Within HSE06, the calcium copper tin nitride Ca2CuSnN (space group P4/mmm, no. 123) is found to have a DOS within ~0.2 eV of EF of 0.445 states/eV per atom.
HfScCu intermetallic (space group P4/mmm, no. 123) was studied in LDA, where its E_form equals -0.10 eV/atom.
Within rVV10, Zn2Al intermetallic (space group C2/m, no. 12) (same cell size and shape as Au2Al) is found to have a calculated electronic band gap of 0.00 eV.
Within HSE06, Ta5Fe (space group P4/mmm) (-1.2% biaxial strain in the (100) plane) (remark: without LO-TO splitting) is found to have a highest Γ-point phonon frequency of 234 1/cm.
SrGa2O4 (space group P21/m) was studied in AM05 (remark: doubtful), where its direction-averaged hole mass mh (harmonic mean) equals 1.528 mₑ.
GeSi3 (space group P-6m2) was studied in r2SCAN-L, where its calculated electronic band gap equals 0.58 eV.
Within r2SCAN, the calcium aluminum tantalum oxide Ca2AlTaO6 (space group Fm-3m, no. 225) is found to have a mean atomic volume of 11.3 A^3/atom.
Within PBEsol+D3, delta-GaSe (space group P63mc) is found to have a mean atomic volume of 23.7 A^3/atom. In the lab, it shows a volume of 24.41 Å³/atom (diffraction).
CdZn3Se2Te2 (space group R3m, no. 160) (+1.5% uniaxial strain parallel to [11-20]) was studied in DSH, where its calculated electronic band gap equals 1.16 eV.
Within r2SCAN, Mg2Cd4S3Se3 (space group P3m1, no. 156) (ε_biax = -1% in the (0001) plane) is found to have a mean atomic volume of 25.9 A^3/atom.
the lanthanum aluminum sulfide La3AlS (space group Pm-3m, no. 221) was studied in optB88-vdW, where its Poisson's ratio from the Hill-averaged bulk and shear moduli equals 0.298, its polycrystalline P-wave velocity equals 4.260 km s⁻¹, its vt (polycrystal) equals 2.284 km s⁻¹ and its θD^el equals 237.2 K.
Sr2Ag2AsPO8 (space group Amm2, no. 38) was studied in r2SCAN, where its maximum distance from Ag to its first-shell neighbors equals 2.555 angstrom.
Within PET-OMat-S (machine-learned potential), CaZnAuAl intermetallic (space group Cmc2_1, no. 36) is found to have a bulk elastic modulus of 64 GPa.
Cd5ZnS2Te4 (space group P3m1) was studied in HSE06, where its mean atomic volume equals 30.8 A^3/atom.
CdIn4P4Se (space group R3m) (on the lattice of CdGa4P4Se) was studied in r2SCAN, where its lowest ω_opt(Γ) (< 0 if imaginary) equals -27.96 1/cm, its relative permittivity εr (electronic contribution, averaged over directions) equals 8.240 and its mean long-wavelength refractive index equals 2.870.
Within rSCAN, the strontium mercury oxide Sr2HgO3 (space group I4/mmm, no. 139) is found to have a calculated smallest valence-to-conduction band gap at the same k-point of 1.449 eV.
Within PBEsol, AgInC4N4 (space group P-43m) (remark: doubtful) is found to have an electron effective mass m* of 2.50 mₑ.
the rubidium platinum selenide RbPt2Se3 (space group R-3m, no. 166) was studied in HSE06, where its calculated smallest valence-to-conduction band gap at the same k-point equals 1.720 eV.
Within PBEsol, LiZrPdIn intermetallic (space group F-43m, no. 216) is found to have a lowest ω_opt(Γ) (< 0 if imaginary) of 159.1 1/cm and a Δn (ne − no) of 0.000.
the magnesium lead tin telluride MgPb2SnTe4 (space group P2/m, no. 10) was studied in PET-MAD-S 1.6 (machine-learned potential), where its bulk elastic modulus equals 41 GPa.
Within vdW-DF-C09, Pt2Cu3 intermetallic (space group R-3m, no. 166) is found to have a DOS within ~0.2 eV of EF of 0.365 states/eV per atom.
Within PBEsol, Zr4Si3Ge (space group Pm, no. 6) is found to have a DOS within ~0.4 eV of EF of 0.308 states/eV per atom, a maximum phonon frequency at Γ (simulation cell) of 396.1 1/cm and a mixing energy relative to ZrSi and ZrGe in the Pnma structure of 3.756 meV atom⁻¹.
Within PBEsol, the iridium cobalt germanide IrCoGe4 (space group P4/mmm, no. 123) is found to have a mean atomic volume of 15.8 A^3/atom.
YGaO2S (space group P4mm, no. 99) was studied in optB88-vdW, where its mean atomic volume equals 16.0 A^3/atom.